DFT-PBE run on Bi2AlGa (space group #156) finished: volume = 33.4 Å³/atom
DFT (r2SCAN) run on BiNbSrKO6 (space group #216) finished: volume = 14.5 Å³/atom
DFT-PBEsol run on InAl3Zn2Se8 (space group #5) finished: volume = 24.3 Å³/atom
DFT (LDA) run on ZrPCl (space group #156), +2.4% equibiaxial strain in (0001) finished: volume = 22.8 Å³/atom
DFT (LDA) run on Zn2MgO3 (space group #44), +1.6% equibiaxial strain in (001) finished: volume = 11.5 Å³/atom
PET-MAD-S 1.6 (machine-learned potential) run on CrReO6 (space group P4/mmm), at 2.5 GPa finished: volume = 12.3 Å³/atom
PET-OMat-S (machine-learned potential) run on SnIr2Mn2Si (space group #31), -1% equibiaxial strain in (001) finished: volume = 15.3 Å³/atom
rVV10 run on GeSi7C8 (space group P3m1) finished: volume = 10.8 Å³/atom
DFT-PBEsol run on Al3GaAs4 (space group #6) finished: volume = 22.9 Å³/atom
PET-OMAD-S (machine-learned potential) run on PdSi (space group Pmmn), at 8 GPa finished: volume = 13.4 Å³/atom; vs measured: PdSi (Pnma) at ambient pressure: volume 14.65 Å³/atom (diffraction)
DFT-PBEsol run on bct Sn (space group I4/mmm) finished: volume = 26.2 Å³/atom; vs measured: volume 29.51 Å³/atom (diffraction)
SevenNet-l3i5 (machine-learned potential) run on SnSiO4 (space group #5) finished: volume = 19.2 Å³/atom